Within PBE, Na2H2SbCl in Pm, monoclinic (at 2 GPa) is found to have a mean atomic volume of 19.5 Å^3/atom.
Within LDA, Hg2ClI in I4mm, tetragonal (+2% uniaxial strain along [110]) (remark: without LO-TO splitting) is found to have a maximum zone-center phonon frequency (no LO-TO splitting) of 245 1/cm.
HgZnSeTe in Pmm2, orthorhombic (+0.5% biaxial strain in the (100) plane) was studied in PBE+D3, where its computed band-gap energy equals 0.00 eV.
Within GFN1-xTB (tight binding), Ga4NP2As in R3m is found to have a mean atomic volume of 20.6 Å^3/atom.
InAlLaN3 in P3m1, trigonal was studied in PBE0@PBE, where its computed lowest direct bandgap equals 2.419 eV.
Within PBE, SnGeN2 in Ima2, orthorhombic (+1% biaxial strain in the (001) plane) is found to have a unit-cell edge length a of 5.765 angstrom, a b of 7.890 angstrom, a unit-cell parameter c of 5.134 angstrom, a crystal density of 6.240 g cm⁻³, a mean nearest-neighbour distance of 1.979 angstrom and a d_min(Ge–first shell) of 1.844 angstrom.
Within LDA, Zn3CdTe4 in P3m1, trigonal (+2.4% biaxial strain in the (0001) plane, other dimensions held) is found to have an effective mass of electrons of 0.06 m0.
Within r2SCAN, InTlMg10 in C2, monoclinic (-2.4% biaxial strain in the (001) plane) is found to have a largest In–ligand distance in the first coordination shell of 3.228 angstrom and a (001) out-of-plane strain of 2.308 %.
Ir3Mn in Cmcm, orthorhombic was studied in PBEsol, where its computed band-gap energy equals 0.00 eV.
Ge2Sb2SeTe4 in Cm, monoclinic was studied in AM05+SOC (remark: doubtful: it includes the strain energy of another functional's geometry), where its E_form equals -0.08 eV/atom.
Within HSE03, indium phosphide in P6_3mc, hexagonal (on the lattice of InAs) is found to have a computed lowest direct bandgap of 0.650 eV. Experimentally, InP (P63mc) has a band gap of 1.42 eV (nanostructure, 300 K, photoluminescence).
Within PBE+D3(BJ), WMoSe3Te in Imm2 (remark: doubtful) is found to have a hole effective mass (harmonic mean over directions) of 1.058 m0.
Within PW91, aluminum vanadate in P-42_1m, tetragonal (at 16 GPa) is found to have a computed lowest direct bandgap of 1.054 eV.
W3Ta2CN4 in Amm2, orthorhombic (-0.5% uniaxial strain along [001]) was studied in r2SCAN, where its DOS within ~0.2 eV of E_F equals 0.321 states/eV per atom.
Within PBE, ScRbK2Cl6 in Fm-3m, cubic is found to have a mean atomic volume of 34.5 Å^3/atom.
GaAlP2 in Ima2, orthorhombic was studied in PBE, where its energy per atom referenced to the P-4m2 atomic arrangement equals -0.342 meV/atom.
Within PBE, Au2Hf in I4/mmm, tetragonal is found to have an E_form of -0.57 eV/atom.
Within PET-MAD-S 1.6 (machine-learned potential), PbHgCu2Te4 in I-42m, tetragonal is found to have a lowest zone-center optical phonon frequency (negative if imaginary) of 36.61 1/cm.
Al2Cu3Co2 in R3m, rhombohedral was studied in PET-OMat-S (machine-learned potential), where its elastic tensor component C44 equals 49.86 GPa, its Voigt-Reuss-Hill Poisson ratio ν_VRH equals 0.334, its longitudinal acoustic velocity (polycrystalline average) equals 5.365 km/s, its v_t (polycrystal) equals 2.682 km/s and its Debye temperature (elastic) equals 387.0 K.
Cd2Sb2O5 in P-3m1, trigonal was studied in LDA (remark: doubtful), where its DOS within ~0.2 eV of E_F equals 0.069 states/eV per atom.
Sn2CGe in R3m, rhombohedral was studied in r2SCAN, where its DOS within ~0.2 eV of E_F equals 0.161 states/eV per atom and its mean magnitude of the group velocity on the Fermi surface equals 4.548 10⁵ m/s.
Within r2SCAN, A15 GaMo3 in Pm-3n, cubic (+1.5% uniaxial strain along [001], other dimensions held) is found to have a mean nearest-neighbour distance of 2.552 angstrom, a d_min(Mo–first shell) of 2.467 angstrom and a largest Mo–ligand distance in the first coordination shell of 3.058 angstrom.
Within HSE06@PBE, lithium tetrachlorogallate in C2/m, monoclinic (+3% uniaxial strain along [010], other dimensions held) is found to have a computed lowest direct bandgap of 4.431 eV.
Within r²SCAN+rVV10, B2 ruthenium aluminide is found to have a bulk modulus B_0 of 229 GPa. Experimentally, RuAl (Pm-3m) has a bulk modulus of 208 GPa (polycrystal, experimental column of Table 8).
Within PBE, AlInAsSb in Pmm2, orthorhombic is found to have a largest Al–ligand distance in the first coordination shell of 2.673 angstrom.
Fe3Mn in Pmm2, orthorhombic was studied in r2SCAN, where its mean atomic volume equals 10.0 Å^3/atom.
GeSiO4 in Cmmm, orthorhombic (+1.12% shear strain between [001] and [100]) was studied in MACE-MPA-0+D3(BJ) (machine-learned potential), where its E(ε) − E(0) equals 0.753 meV/atom and its shear stress equals 2.473 GPa.
Within MS2, Lu2YLaO6 in P4/mmm, tetragonal (remark: doubtful: it includes the strain energy of another functional's geometry) is found to have an E_form of -3.11 eV/atom.
Within PET-OMat-S (machine-learned potential), BaBSiH in P3m1, trigonal is found to have an elastic tensor component C44 of 68.90 GPa, a Voigt-Reuss-Hill Poisson ratio ν_VRH of 0.140, a longitudinal acoustic velocity (polycrystalline average) of 5.387 km/s, a v_t (polycrystal) of 3.484 km/s and a Debye temperature (elastic) of 449.2 K.
AlInGaN3 in Imm2, orthorhombic was studied in PET-OMat-S (machine-learned potential), where its E_form equals -0.23 eV/atom.
Sn2Cu3Ag3 in Pm, monoclinic was studied in PBE, where its DOS within ~0.2 eV of E_F equals 0.252 states/eV per atom.
Within PBEsol, AlGaO3 in Cm, monoclinic (+2.25% biaxial strain in the (001) plane) is found to have an E(ε) − E(0) of 10.67 meV/atom and an average in-plane stress (σ_xx + σ_yy)/2 (tensile > 0) of 7.836 GPa.